Calculated properties

formula; space group; system; functional; remark; result; observed
Cd2S2TeZn; No. 119; -; Stillinger-Weber (force field); -; "Hill shear modulus 24.68 GPa; E_Hill 65.50 GPa; C11 109.0 GPa; C12 39.36 GPa; C13 47.29 GPa; C33 84.65 GPa"; -
V2WRu; Fm-3m; at 3 GPa; HSE06; -; minimum optical phonon frequency ω_min at the Γ point (imaginary modes negative) 203.1 cm^-1; -
Be2S4SeZn3; No. 119; +3.6% shear strain between [100] and [001]; evGW0@r2SCAN; -; theoretical smallest direct gap 4.276 eV; -
macedonite (lead titanium oxide); -; +2.4% shear strain between [100] and [001]; LDA; -; theoretical Eg 1.70 eV; -
Pb5Se4Te; C2/m; -; r2SCAN+rVV10; doubtful; hole conductivity effective mass (directional harmonic mean) 0.137 m_0; -
rock-salt AgCl; Fm-3m; -0.8% uniaxial strain along [111]; PBEsol; -; atomic volume 20.2 Å³/atom; unstrained AgCl (Fm-3m): volume 21.33 Å³/atom (diffraction)
GaSc3N3As; P3m1; -; HSE06; -; E_form -1.09 eV atom⁻¹; -
SSeSi; No. 65; -; M05; -; theoretical Eg 3.98 eV; -